{"formula": "monoclinic VWSe3Te", "sg": "C2/m", "xc": "GGA-PBEsol", "theoretical band gap [eV]": 0.00}
{"formula": "monoclinic PdCo3SiGe3", "sg": "Cm", "xc": "HSE06 hybrid DFT", "theoretical band gap [eV]": 0.00}
{"formula": "tetragonal Tl2SeCl4Br2", "sg": "I4/mmm", "xc": "HSE03", "theoretical band gap [eV]": 2.70}
{"formula": "tetragonal Ba2Ni3PtP8", "sg": "P-4m2", "xc": "HSE06 hybrid DFT", "theoretical band gap [eV]": 0.00}
{"formula": "rhombohedral Ga3AsTe3", "sg": "R3m", "xc": "MN15-L", "theoretical band gap [eV]": 0.00}
{"formula": "orthorhombic antimony(III) sulfide", "case": "+1.5% biaxial strain in the (100) plane", "measured": "unstrained Sb2S3 (orthorhombic stibnite, Pnma): band gap = 1.7 eV (single crystal, optical absorption)", "xc": "r²SCAN+D3(BJ)", "theoretical band gap [eV]": 1.47}
{"formula": "trigonal InMnVH6", "sg": "P312", "xc": "PBEsol+DMFT", "theoretical band gap [eV]": 0.00}
{"formula": "trigonal ZrS2O6", "sg": "P-3m1", "case": "on the lattice of ZrSe2O6", "xc": "HSE06+D3", "remark": "doubtful: it relaxed to a cell whose proportions differ from the given one's by over 8%", "theoretical band gap [eV]": 4.56}